Compound  Symmetry  Case  observed  Theory  Remark  Result
hexagonal BiAgSr  P-6m2  -  BiAgSr (P63/mmc): volume 29.10 Å³/atom (diffraction)  PET-MAD-S 1.6 (machine-learned potential)  -  V/N 30.7 A^3/atom
orthorhombic CdPb<sub>2</sub>S<sub>2</sub>Se  Immm  -  -  SOGGA  doubtful: it includes the strain energy of another functional's geometry  total-energy difference E − E(ordered Imm2) 3.299 meV per atom
Ag4CuIn3  P3m1  -  -  vdW-DF3-opt1  doubtful: it includes the strain energy of another functional's geometry  enthalpy of formation 0.07 eV atom⁻¹
rutile WO<sub>2</sub>  -  -  -  TM  doubtful  electronic DOS in a window of about ±0.2 eV centered on the Fermi energy 0.281 states/eV per atom
tetragonal CSe<sub>2</sub>  P4<sub>2</sub>/mnm  -  -  HSE06+D3(BJ)  -  V/N 29.3 A^3/atom
trigonal AuNi<sub>2</sub>  P-3m1  -  -  GGA-PBEsol  -  B<sub>0</sub> 196 GPa
tetragonal Ni<sub>2</sub>PdCoMn<sub>2</sub>  P4/mmm  external pressure of 4 GPa  -  r²SCAN  -  lattice parameter along the a axis 2.721 Å; c-axis lattice parameter 10.06 Å; crystal density 8.755 g cm⁻³; mean nearest-neighbor separation 2.513 Å; Co-site bond length averaged over the 12 nearest neighbours 2.537 Å
tetragonal Al<sub>8</sub>Ru<sub>2</sub>Ni<sub>3</sub>Rh<sub>3</sub>  P4/mmm  -  -  BEEF-vdW  -  enthalpy of formation -0.85 eV atom⁻¹
monoclinic NbHfAgC  P2/m  -  -  r²SCAN  -  B<sub>0</sub> 149 GPa
orthorhombic Ga<sub>3</sub>CuAgNi<sub>3</sub>  Pmm2  +1.5% biaxial strain parallel to (100)  -  r²SCAN  -  lattice parameter along the a axis 2.694 Å; b-axis length 7.473 Å; c-axis lattice parameter 5.241 Å; crystal density 8.760 g cm⁻³; mean nearest-neighbor separation 2.469 Å; shortest bond length from Ga to its first coordination sphere 2.439 Å
CoPt2Ni5  I4/mmm  -  -  PET-OMat-S (machine-learned potential)  -  V/N 12.1 A^3/atom
orthorhombic CuTiSc  Cmmm  -  -  optB88-vdW  doubtful: it includes the strain energy of another functional's geometry  enthalpy of formation -0.07 eV atom⁻¹
Cs2Na2HgSb2  R-3m  -  -  HSE  -  enthalpy of formation -0.43 eV atom⁻¹
tetragonal Co<sub>5</sub>FeGe<sub>2</sub>  I4/mmm  -  -  MS-PBEl  -  total magnetic moment per atom 1.27 μ_B/atom
triclinic InZnAuSe<sub>3</sub>  P1  -  -  HSE  -  theoretical E<sub>g</sub> 0.17 eV
hexagonal AgCuTi  P6/mmm  -  -  PET-OMAD-S (machine-learned potential)  -  V/N 14.7 A^3/atom